Computed values

Mg4Zn3O7 in R3m; r²SCAN; a-axis lattice constant: 2.993 Å; unit cell dimension c: 51.26 Å
InAl3As4 in P3m1, Sn substituting for In, 1 in 4; r²SCAN; a-axis lattice constant: 4.074 Å; unit cell dimension c: 13.54 Å; average distance from the dopant site to its 4 nearest neighbors: 2.660 Å; relative variation of the volume per atom: 0.564 %
niobium sulfide Nb5S4 in I4/m, sulfur-site chlorine, substitution level 1/12; r²SCAN; a-axis lattice constant: 9.691 Å; unit cell dimension c: 3.320 Å; average distance from the dopant site to its 6 nearest neighbors: 2.898 Å; relative variation of the volume per atom: 0.165 %
calcium zinc manganese oxide Ca3ZnMnO6 in R-3c, zinc-site lithium, substitution level 1/4; r²SCAN (remark: not the ground state); a-axis lattice constant: 9.090 Å; unit cell dimension c: 10.56 Å; average distance from the dopant site to its 6 nearest neighbors: 2.170 Å; relative variation of the volume per atom: -0.564 %
copper niobium oxide Cu3Nb2O8 in P-1; HSE06 (remark: not the ground state); a-axis lattice constant: 5.188 Å; cell length b: 5.453 Å; unit cell dimension c: 6.085 Å; theoretical density: 5.544 g/cc; mean nearest-neighbour (NN) spacing: 1.895 Å; mean bond length at the Nb site for 6-fold coordination: 2.012 Å [experiment: a = 5.186, b = 5.487, c = 6.018 Å (triclinic, 300 K, neutron powder diffraction, on the paper's own axes)]
alpha-SnS in Pnma, sulfur-site bromine, substitution level 1/16; r²SCAN; a-axis lattice constant: 11.38 Å; cell length b: 3.918 Å; unit cell dimension c: 4.648 Å; average distance from the dopant site to its 3 nearest neighbors: 3.037 Å; relative variation of the volume per atom: 1.015 %
In8N3As5 in Pmm2, arsenic-site selenium (site 1 of 3), substitution level 1/10; r²SCAN; a-axis lattice constant: 4.019 Å; cell length b: 16.34 Å; unit cell dimension c: 5.615 Å; average distance from the dopant site to its 4 nearest neighbors: 2.788 Å; relative variation of the volume per atom: 0.645 %
scandium indium nitride Sc7InN8 in Pmmm, nitrogen-site carbon (site 2 of 5), substitution level 1/16; r²SCAN; a-axis lattice constant: 3.205 Å; cell length b: 4.530 Å; unit cell dimension c: 12.81 Å; average distance from the dopant site to its 6 nearest neighbors: 2.287 Å; relative variation of the volume per atom: 0.776 %
sodalite-type Ca4Al6O13, calcium-site indium, substitution level 1/8; r²SCAN; a-axis lattice constant: 8.807 Å; average distance from the dopant site to its 4 nearest neighbors: 2.304 Å; relative variation of the volume per atom: -0.062 %
beryllium silver tin selenide BeAg2SnSe4 in I-42m, beryllium-site zinc, substitution level 1/4; r²SCAN; a-axis lattice constant: 5.601 Å; unit cell dimension c: 12.70 Å; average distance from the dopant site to its 4 nearest neighbors: 2.455 Å; relative variation of the volume per atom: 1.761 %
indium gallium nitride In2GaN3 in R3, gallium-site germanium (site 2 of 2), substitution level 1/8; r²SCAN; a-axis lattice constant: 5.930 Å; unit cell dimension c: 16.72 Å; average distance from the dopant site to its 4 nearest neighbors: 1.916 Å; relative variation of the volume per atom: 0.343 %
CuBC4N4 in P-43m, copper-site molybdenum, substitution level 1/4; r²SCAN; a-axis lattice constant: 5.405 Å; average distance from the dopant site to its 4 nearest neighbors: 1.974 Å; relative variation of the volume per atom: 1.106 %
ilmenite-type CdSnO3; r²SCAN; a-axis lattice constant: 5.476 Å; unit cell dimension c: 15.02 Å [experiment: a = 5.453, c = 14.96 Å (ilmenite, 298 K)]
rubidium iron gallium fluoride RbFeGaF6 in P312; r²SCAN; a-axis lattice constant: 5.368 Å; unit cell dimension c: 5.992 Å
magnesium cadmium selenide Mg2Cd3Se5 in Cm; r²SCAN; a-axis lattice constant: 14.21 Å; cell length b: 12.87 Å; unit cell dimension c: 10.48 Å
KAs2 in C2/m; r²SCAN; a-axis lattice constant: 13.11 Å; cell length b: 3.648 Å; unit cell dimension c: 8.980 Å